DFT results

compound	symmetry	case	functional	result	expt.
orthorhombic MoFr₃S₄	Pmmn	-	r²SCAN+rVV10	plasma frequency 0.61 eV; rms Fermi velocity 1.23 ×10⁵ m/s; resistivity times mean free path 181 ×10⁻¹⁶ Ω m²; lowest plasma frequency 0.34 eV; highest plasma frequency 0.85 eV; resistivity times mean free path along best axis 104 ×10⁻¹⁶ Ω m²	-
triclinic C₈H₆Cl₂LiN₂O₅	P-1	-	r²SCAN+rVV10	hole mass (along [110]) 15 m_e	-
tetragonal Li₂RbAsS₄	I-42m	-	r²SCAN shifted to the HSE06 gap	refractive index at 589 nm (across c) 2.13; refractive index at 589 nm (along c) 2.11	-
diindium pentatelluride(II)	C2/c	-	r²SCAN+rVV10	bulk modulus 19 GPa	-
monoclinic C₈H₁₀O₅	P2₁	-	r²SCAN+rVV10	nearest neighbours (H–O) 0.98 Å; nearest neighbours (C–H) 1.08 Å; nearest neighbours (C–O) 1.21 Å; nearest neighbours (C–C) 1.34 Å	-
BiNiTe	P3m1	-	r²SCAN+rVV10	mean Bader basin volume (Bi) 27.8 Å³; mean Bader basin volume (Ni) 13.8 Å³; mean Bader basin volume (Te) 29.1 Å³	-
monoclinic C₄H₁₆N₂O₈S₂Zn	C2/m	-	r²SCAN+rVV10	volume 9 Å³/atom	volume = 9.70 Å³/atom (223 K, diffraction)
monoclinic ZnCdTe₂	Cm	-	r²SCAN+rVV10	elastic constant (C44) 16.4 GPa; elastic constant (C55) 21.1 GPa; elastic constant (C66) 15.2 GPa; elastic constant (C15) 7.7 GPa; elastic constant (C25) -3.0 GPa; elastic constant (C35) -1.2 GPa	-
orthorhombic In₃ZnSr₂	Pmm2	-	DFT-r2SCAN	reflectance (450 nm) 40 %; reflectance (550 nm) 56 %; reflectance (633 nm) 70 %; reflectance (650 nm) 71 %	-
triclinic C₁₂H₁₈Cl₂N₂PdS	P-1	-	r²SCAN+rVV10	field gradient Vzz (S) -15.9 ×10²¹ V/m²; field gradient's asymmetry (S) 0.74; quadrupole coupling size (S) 26.7 MHz; highest NQR line (S) 14.5 MHz	-
triclinic C₇H₉NO₄S	P-1	-	r²SCAN+rVV10 shifted to the HSE06 gap	refractive index at 589 nm (at 34° from c) 1.59; refractive index at 589 nm (at 43° from b) 1.84; refractive index at 589 nm (at 60° from c) 1.93	-
rhombohedral InBi₂LiO₆	R3	-	DFT-HSE06	calculated band gap 1.9 eV	-
cubic InCa₃Cs₄Cl₁₂	Im-3m	-	r²SCAN+rVV10	energy above hull 47 meV/atom; cohesive energy 3.83 eV/atom; density 3.18 g/cm³	-
monoclinic PbCaSr₂S₄	P2/m	-	r²SCAN+rVV10	hole mass (at 15° from [101]) 0.50 m_e; hole mass (along b) 0.69 m_e; hole mass (at 15° from [10−1]) 2.1 m_e	-
tetragonal Al₂SbSe₄	P4/nnc	Sb-121 Mossbauer data	r²SCAN+rVV10	isomer shift against InSb (Sb) -6.46 mm/s; quadrupole coupling (Sb) 15.57 mm/s; field gradient Vzz (Sb) -35.5 ×10²¹ V/m²; field gradient's asymmetry (Sb) 0.00	-
hexagonal InAgZr	P6₃/mmc	-	DFT-r2SCAN	reflectance (450 nm) 47 %; reflectance (550 nm) 49 %; reflectance (633 nm) 56 %; reflectance (650 nm) 57 %	-
Ni2In-type calcium hydride	-	-	DFT-r2SCAN	electron mass (in the ab plane) 0.56 m_e; electron mass (along c) 0.49 m_e	-
LaRhCuAl2	P4/nmm	-	DFT-r2SCAN	states at the Fermi level per eV per atom of its element (La 5d) 0.90; states at the Fermi level per eV per atom of its element (La 4f) 0.079; states at the Fermi level per eV per atom of its element (Rh 4d) 0.20; states at the Fermi level per eV per atom of its element (Cu 3d) 0.12; states at the Fermi level per eV per atom of its element (Al 3p) 0.49	-
NiPd3Al4	P4/mmm	-	DFT-r2SCAN	electrons per atom (filled shells, Ni 3d) 9.0; band centre from the Fermi level (filled shells, Ni 3d) -2.25 eV; electrons per atom (filled shells, Pd 4d) 9.4; band centre from the Fermi level (filled shells, Pd 4d) -4.19 eV; electrons per atom (filled shells, Al 3p) 2.2; band centre from the Fermi level (filled shells, Al 3p) -4.40 eV	-
cubic InIr₄Sb₁₂	Im-3	-	DFT-r2SCAN	field gradient Vzz (In) 0.00 ×10²¹ V/m²; field gradient Vzz (Sb) -17.4 ×10²¹ V/m²; field gradient's asymmetry (Sb) 0.71; quadrupole coupling size (Sb) 229 MHz; highest NQR line (Sb) 63.4 MHz	-
tetragonal AlSc₅	P4/mmm	-	DFT-r2SCAN	magnetisation 0.14 T; spin polarisation at Fermi level 35 %	-
tetragonal tricadmium silicate	P4/nmm	-	DFT-r2SCAN	bulk over shear modulus 3.13; longitudinal sound speed 5.60 km/s; transverse sound speed 2.65 km/s; mean sound speed 2.99 km/s; Debye temperature 379 K; minimum lattice thermal conductivity 1.1 W/(m K)	-
tetragonal RhW₄V₅	P4/mmm	-	DFT-r2SCAN	states at the Fermi level 0.67 per eV per atom	-
triclinic Rb₂Ga₂O₉P₂	P-1	-	DFT-r2SCAN	mean Bader charge (Rb) 0.90 e; mean Bader charge (Ga) 2.02 e; mean Bader charge (P) 3.87 e; mean Bader charge (O) -1.51 e	-